- Sn2NiCoCu4 (Amm2, no. 38), 1:1 superlattice: SevenNet-0 (machine-learned potential) volume 13.8 Å³ per atom
- MoSe2, 2D form, 2L, θ = 180°, Se-over-hollow registry: rev-vdW-DF2 calculated direct gap Eg,dir 1.484 eV
- PdNiSi2 (Pmn21): MACE-MPA-0 (machine-learned potential) ΔHf -0.49 eV/atom
- ordered Hf0.5Ti0.5Si0.5Ge0.5 (Pm, no. 6): r2SCAN unit cell dimension a 5.171 Å, length of lattice vector b 3.746 Å, lattice parameter c 6.783 Å, ρ_calc 8.266 g/cm³, mean nearest-neighbour distance 2.569 Å, angle β between the conventional lattice vectors a and c 90.27 °
- Cu3Pt2Co (P3m1, no. 156): EAM (force field) elastic constant C44 40.76 GPa, highest Γ-point phonon frequency of the simulation cell 270.6 cm⁻¹, Poisson's ratio νH in the Hill approximation 0.366, isotropic aggregate VP 3.897 km/s, vt (polycrystal) 1.792 km/s, Debye characteristic temperature from elastic data 259.4 K
- rocksalt ZrN: PBE volume 12.1 Å³ per atom [expt.: volume 11.99 Å³/atom (diffraction)]
- ordered Hf0.5Zr0.5VSiGe (Pmm2, no. 25), 1:1 superlattice: MS2 (remark: doubtful: it includes the strain energy of another functional's geometry) ΔHf -0.31 eV/atom
- SnSi3 (P3m1): HSE06 calculated bandgap 0.56 eV